Calculated properties

We ran WC on YAs2P (Pm) and found that its electronic density of states near the Fermi level (within about 0.2 eV) is 0.080 states/eV per atom.
We ran SCAN on orthorhombic CoIrSi2 (Pmn21) (on the lattice of IrPdSi2) and found that its electronic density of states near the Fermi level (within about 0.2 eV) is 0.745 states/eV per atom.
We ran MN12-SX on HfTaS3Se (P3m1) and found that its calculated electronic band gap is 0.00 eV.
When hexagonal Hf3Zr3Ge2Si (P-62m) is calculated with HSE06, the electronic density of states near the Fermi level (within about 0.4 eV) is 0.397 states/eV per atom.
When orthorhombic MoHfC (Fmmm) is calculated with r²SCAN-L, the atomic volume is 13.1 A^3/atom.
We ran r²SCAN-L on scheelite lutetium vanadate (-2.4% biaxial strain in the (110) plane) and found that its energy relative to the unstrained structure is 9.834 meV atom⁻¹ and its average of the two in-plane principal stresses (tension taken as positive) is -5.229 GPa.
When Cd2SiO4 (Pbam) is calculated with HISS, the highest Γ-point phonon frequency of the simulation cell is 837.2 cm^-1.
We ran HSE06 on orthorhombic TaHf3CN3 (Pmmm) (remark: without LO-TO splitting) and found that its highest phonon wavenumber at q = 0 (without LO–TO splitting) is 635 cm^-1.
We ran r²SCAN on rhombohedral CoNa2O2 (R-3m) and found that its largest atomic spin magnetic moment is 2.884 Bohr magnetons.
When In2Ga2S3Se (R3m) (-1% biaxial strain in the (0001) plane) is calculated with rVV10, the energy relative to the unstrained structure is 1.535 meV atom⁻¹ and the average of the two in-plane principal stresses (tension taken as positive) is -0.973 GPa.
When trigonal AgIn2Y3 (P-3m1) is calculated with PBEsol, the electronic density of states near the Fermi level (within about 0.4 eV) is 0.809 states/eV per atom, the polycrystalline shear modulus in the Voigt-Reuss-Hill approximation is 24.04 GPa, the aggregate Young's modulus Y (VRH) is 64.52 GPa, the highest Γ-point phonon frequency of the simulation cell is 167.7 cm^-1, the ΔE_mix vs. Pm-3m YAg and Pm-3m YIn is 7.147 meV atom⁻¹ and the polycrystalline Poisson's ratio ν (Hill average) is 0.342.
We ran rev-vdW-DF2 on rhombohedral bismuth trisulfide (R-3c) (+1.6% uniaxial strain along [0001]) and found that its atomic volume is 28.6 A^3/atom. In the lab, unstrained Bi2S3 (Pnma) shows a volume of 24.91 Å³/atom (diffraction).
We ran HISS on cubic Zn3V (Fm-3m) and found that its electronic density of states near the Fermi level (within about 0.2 eV) is 0.176 states/eV per atom and its spin polarization near the Fermi level is -5.15 %.
When HfZr2Ir6Pt3 (C2/m) is calculated with PBEsol, the atomic volume is 15.4 A^3/atom.
When monoclinic K3Br2ClF6 (C2/m) is calculated with PBEsol, the mean Cl–neighbor distance (2 nearest neighbors) is 1.872 Å and the mean Br–neighbor distance (2 nearest neighbors) is 1.975 Å.
We ran PBEsol on trigonal ordered Hf0.5Ti0.5GeC2 (P3m1) (remark: without LO-TO splitting) and found that its highest phonon wavenumber at q = 0 (without LO–TO splitting) is 742 cm^-1.
We ran r²SCAN on orthorhombic PdTl2Cl3Br (Amm2) (-1.6% uniaxial strain along [001]) and found that its atomic volume is 31.6 A^3/atom.
When orthorhombic ordered TiSi0.5Ge1.5 (Amm2) (on the lattice of Mo2SiGe3) is calculated with PBEsol, the λ is 0.654 and the electron MFP at room temperature is 3.613 nm.
When rhombohedral ordered Cd0.5Mg0.5Se0.25Te0.75 (R3m) is calculated with PBEsol, the lowest zone-center optical phonon frequency (negative if imaginary) is 24.71 cm^-1.
When InS (Pnnm) (-1.5% biaxial strain in the (010) plane) is calculated with HSE06 (remark: doubtful: the result may owe much to the strain of another method's geometry), the calculated electronic band gap is 2.00 eV. Experimentally, unstrained InS (orthorhombic, Pnnm) has a band gap of 2.11 eV (single crystal, 10 K, optical absorption).
We ran PBEsol on rhombohedral ordered Cd0.8Mg0.2Te (R3m) (remark: doubtful) and found that its one-third of the trace of the high-frequency dielectric tensor is 8.143, its isotropic average of the lattice thermal conductivity tensor at room temperature is 4.434 W/(m·K), its basal-plane (⊥ c) lattice thermal conductivity at room temperature is 4.770 W/(m·K), its lattice contribution to the c-axis thermal conductivity at room temperature is 3.764 W/(m·K), its lattice thermal conductivity (κ_xx + κ_yy + κ_zz)/3 at room temperature with one isotope per element is 4.505 W/(m·K) and its directionally averaged long-wavelength refractive index is 2.853.
When Eu2Cu2SiGe (P-6m2) is calculated with HSE06 (remark: doubtful: it relaxed to a cell whose proportions differ from the given one's by over 8%), the bulk elastic modulus is 57 GPa.
We ran LDA on hexagonal CaLiP (P63/mmc) and found that its direction-averaged hole mass m_h (harmonic mean) is 0.244 m_e.
We ran SG4 on monoclinic SnCuLaS3 (P21/m) and found that its formation energy is -1.07 eV per atom.